Within hybrid DFT (HSE06), HfZrO4 in Pc is found to have a ΔEf of -3.62 eV per atom.
Within DFT (PBEsol), cubic diamond (C) (ε_biax = -2.4% in the (110) plane) is found to have a lowest zone-center optical phonon frequency (negative if imaginary) of 1329 cm-1, an average lattice thermal conductivity at 300 K of 2877 W/m-K and an average κL at 300 K (isotopically pure) of 3860 W/m-K. When unstrained C (Fd-3m) is measured, the thermal conductivity is 2200 W/(m K) (300 K).
Within LAK, orthorhombic CaCu2GeS4 in I222, #23 (remark: doubtful) is found to have a hole eff. mass (directional harmonic avg.) of 0.977 m0.
Within optB88-vdW, tetragonal RhIr2Mg3 in P4/mmm, #123 (same cell size and shape as RhNi2Mg3) is found to have a density of electronic states g(E) within roughly 0.2 eV on either side of the Fermi level of 0.726 states/eV per atom.
rhombohedral SrPtPdZn in R3m, #160 was studied in MACE-MPA-0 (machine-learned potential), where its ΔEf equals -0.65 eV per atom.
monoclinic Ba2CuNiO4 in C2/m, #12 ((001)-plane biaxial strain: -3%, cell clamped out of plane) was studied in LDA+U, where its magnetic moment equals 0.12 Bohr magnetons per atom.
Within HISS, cubic SrMg2In in F-43m, #216 (remark: doubtful) is found to have a density of electronic states g(E) within roughly 0.2 eV on either side of the Fermi level of 0.383 states/eV per atom and an average electron speed at the Fermi level of 7.806 10⁵ m/s.
tetragonal SnBiO2I in I4mm, #107 was studied in TM (remark: doubtful), where its hole eff. mass (directional harmonic avg.) equals 1.248 m0.
Within DFT (PBEsol), rhombohedral ordered CrGeS0.5Te1.5 in R3m, #160 is found to have an average volume per atom of 22.0 Å³ per atom.
Within PET-OMAD-S (machine-learned potential), orthorhombic Ir2Rh in Immm, #71 is found to have a modulus of rigidity (Hill average) of 233.3 GPa, a Young's modulus (Voigt–Reuss–Hill average) of 574.4 GPa, a νH of 0.231, a polycrystalline longitudinal elastic wave velocity vl of 5.852 km/s, a polycrystalline transverse sound velocity of 3.461 km/s and a θD from the mean sound velocity of 475.3 K.
rhombohedral CsNa2LaCl6 in R3, #146 was studied in hybrid DFT (HSE06), where its calculated band-gap energy equals 6.53 eV.
Within r²SCAN+D3(BJ), Ga2AlTe3 in C2/m (-1.2% uniaxial strain along [010]) is found to have a lowest zone-center optical phonon frequency (negative if imaginary) of 42.55 cm-1.
orthorhombic ordered Ga0.5Al0.5BAs2 in Amm2, #38 was studied in vdW-DF2, where its average volume per atom equals 19.8 Å³ per atom.
Within DFT (PBEsol), tetragonal Hg3Zn4Se7 in I-4m2, #119 is found to have an average volume per atom of 25.1 Å³ per atom.
tetragonal TiPt2Ag in I4/mmm, #139 was studied in hybrid DFT (HSE06), where its density of electronic states g(E) within roughly 0.2 eV on either side of the Fermi level equals 0.351 states/eV per atom, its average electron speed at the Fermi level equals 5.972 10⁵ m/s, its modulus of rigidity (Hill average) equals 86.60 GPa, its Young's modulus (Voigt–Reuss–Hill average) equals 228.7 GPa, its stiffness matrix element C11 equals 270.6 GPa and its stiffness matrix element C12 equals 178.7 GPa.
Within SevenNet-l3i5 (machine-learned potential), monoclinic ordered CdSnS1.5Se0.5 in Cm, #8 is found to have a lowest zone-center optical phonon frequency (negative if imaginary) of 18.94 cm-1.
Within PET-OMat-S (machine-learned potential), hexagonal ScV2B6 in P6/mmm, #191 (remark: without LO-TO splitting) is found to have an ω_max(Γ) of 960 cm-1.
Ti3RuCd2 in P4/mmm was studied in DFT (r2SCAN), where its average volume per atom equals 17.3 Å³ per atom.
cubic ZnCo2Ga in Fm-3m, #225 was studied in DFT (r2SCAN), where its ΔEf equals -0.07 eV per atom.
cubic TiCoCuSn in F-43m, #216 was studied in MN15, where its average volume per atom equals 13.7 Å³ per atom.
Within PBEsol+DMFT, orthorhombic Zr3NbN2 in Amm2, #38 is found to have a largest screened d-shell local moment in the paramagnetic phase of 0.066 Bohr magnetons, a maximum short-time (τ = 0) d-shell moment of 1.698 Bohr magnetons and a m*/m_band of 1.039.
monoclinic ScSbSe3 in P21/m, #11 (uniaxial strain ε = +2% along [100]) was studied in DFT-LDA, where its strain energy equals 2.393 meV per atom and its tension-positive uniaxial stress equals 1.545 GPa.
orthorhombic Pb3Si5 in Pmm2, #25 was studied in DFT (PBEsol), where its bulk elastic modulus equals 54 GPa.
Within PET-OMAD-S (machine-learned potential), orthorhombic ZrPtSi in Pnma, #62 is found to have a ΔEf of -1.24 eV per atom.